{"formula": "α-tetrafluoromethane", "case": "+0.5% (001) biaxial strain", "xc": "r²SCAN+D3(BJ)", "atomic volume [Å3/atom]": 13, "experimental value": "unstrained CF4 (C2/c): volume = 13.28 Å³/atom (diffraction)"}
{"formula": "LiAgC2", "sg": "P-6m2", "case": "-3% biaxial strain in the (0001) plane", "xc": "MACE-MPA-0 (machine-learned potential)", "atomic volume [Å3/atom]": 17}
{"formula": "tetragonal AlH₅K₂", "sg": "P4/mmm", "xc": "HSE06 hybrid DFT", "atomic volume [Å3/atom]": 16}
{"formula": "trigonal Be₅Hg₃S₇Se", "sg": "P3m1", "case": "+0.8% (101̄0) biaxial strain", "xc": "DFT (PBEsol)", "atomic volume [Å3/atom]": 18}
{"formula": "monoclinic C₃N₆ScY", "sg": "Cm", "xc": "r2SCAN meta-GGA", "atomic volume [Å3/atom]": 12}
{"formula": "NiAs-type ScTe", "sg": "P63/mmc", "case": "-2.4% uniaxial strain along [11-20]", "xc": "r2SCAN meta-GGA", "atomic volume [Å3/atom]": 25}
{"formula": "monoclinic Cu₄S₆SiSn", "sg": "Cm", "xc": "DFT (PBEsol)", "atomic volume [Å3/atom]": 18}
{"formula": "orthorhombic Cd₃MgS₃Se", "sg": "Pmmm", "case": "+1.5% (100) biaxial strain", "xc": "DFT (PBEsol)", "atomic volume [Å3/atom]": 20}
{"formula": "monoclinic Cu₄HgSe₆Sn₂Te₂Zn", "sg": "Cm", "case": "uniaxially strained by +3% along [010]", "xc": "optPBE-vdW", "atomic volume [Å3/atom]": 27}
{"formula": "cubic zinc thiogallate", "sg": "Fd3̄m", "xc": "CHGNet 0.3.0 (machine-learned potential)", "atomic volume [Å3/atom]": 19}
{"formula": "PtNi3S6", "sg": "R3", "xc": "rVV10", "atomic volume [Å3/atom]": 16}
{"formula": "rhombohedral BeGeI₆KNa", "sg": "R3", "xc": "DFT (PBEsol)", "atomic volume [Å3/atom]": 39}
{"formula": "L21 AlCo₂Ta", "case": "+2% (110) biaxial strain", "xc": "DFT (PBEsol)", "atomic volume [Å3/atom]": 13}
{"formula": "monoclinic C₇H₄Br₂O", "sg": "P2₁/m", "xc": "PET-MAD-S 1.6+D3(BJ) (machine-learned potential)", "atomic volume [Å3/atom]": 13, "experimental value": "volume = 12.96 Å³/atom (123 K, diffraction)"}
{"formula": "orthorhombic GeMoTi", "sg": "Pnma", "case": "uniaxially strained by -1% along [010]", "xc": "r2SCAN meta-GGA", "atomic volume [Å3/atom]": 16}
{"formula": "AuAg2In2", "sg": "I4mm", "xc": "DFT (PBEsol)", "atomic volume [Å3/atom]": 19}
{"formula": "trigonal Au₂Ca₃Sb₄Zn₂", "sg": "P3̄m1", "xc": "r2SCAN meta-GGA", "atomic volume [Å3/atom]": 26}
{"formula": "trigonal BInPSb", "sg": "P3m1", "case": "uniaxially strained by -3.6% along [11̄00]", "xc": "r2SCAN meta-GGA", "atomic volume [Å3/atom]": 21}
{"formula": "AlN₃Ti₄ MAX phase", "case": "+2.4% (0001) biaxial strain", "xc": "GFN1-xTB (tight binding)", "atomic volume [Å3/atom]": 11, "experimental value": "unstrained AlN3Ti4 (P63/mmc): volume = 11.33 Å³/atom (diffraction)"}
{"formula": "tetragonal Ir₈Ru", "sg": "I4/mmm", "xc": "MACE-MPA-0 (machine-learned potential)", "atomic volume [Å3/atom]": 14}
{"formula": "orthorhombic BrCN", "sg": "Pmmn", "xc": "r²SCAN+D3(BJ)", "atomic volume [Å3/atom]": 22}
{"formula": "In8AlGaAs10", "sg": "Cm", "case": "-1% uniaxial strain along [010]", "xc": "PET-OMAD-S (machine-learned potential)", "atomic volume [Å3/atom]": 27}
{"formula": "orthorhombic AlLa₈TlZn₆", "sg": "Fmm2", "xc": "DFT (PBEsol)", "atomic volume [Å3/atom]": 27}
{"formula": "Co4IrNiAl6", "sg": "P4mm", "xc": "r2SCAN meta-GGA", "remark": "doubtful", "atomic volume [Å3/atom]": 12}